NbRhSn half-Heusler: calculated and measured properties

Lattice constant a
- calculated, r2SCAN meta-GGA: 6.168 Å
- lab: 6.132 Å (MgAgAs type)

Density
- calculated, r2SCAN+rVV10: 8.97 g/cm³
- calculated, r2SCANh: 9 g/cm³
- calculated, GGA-PBE: 8.77 g/cm³
- calculated, r2SCAN meta-GGA: 8.91 g/cm³
- lab: 9.06 g/cm³ (AgAsMg type, powder, X-ray density)

Volume
- calculated, r2SCAN meta-GGA: 19.53 Å³/atom
- calculated, vdW-DF-cx: 19.52 Å³/atom
- calculated, GGA-PBEsol: 19.16 Å³/atom
- calculated, PET-MAD-S 1.6 (machine-learned potential): 19.55 Å³/atom
- calculated, HSE06 hybrid DFT: 19.24 Å³/atom
- calculated, GGA-PBE: 19.84 Å³/atom
- calculated, B1WC: 18.97 Å³/atom
- calculated, PET-MAD-S 1.6+D3(BJ) (machine-learned potential): 19.29 Å³/atom
- calculated, WC: 19.26 Å³/atom
- calculated, DFT-LDA: 18.75 Å³/atom
- calculated, SevenNet-l3i5+D3(BJ) (machine-learned potential): 19.49 Å³/atom
- calculated, MS2: 19.28 Å³/atom
- calculated, r2SCANh: 19.35 Å³/atom
- calculated, SCAN: 19.27 Å³/atom
- lab: 19.21 Å³/atom (diffraction)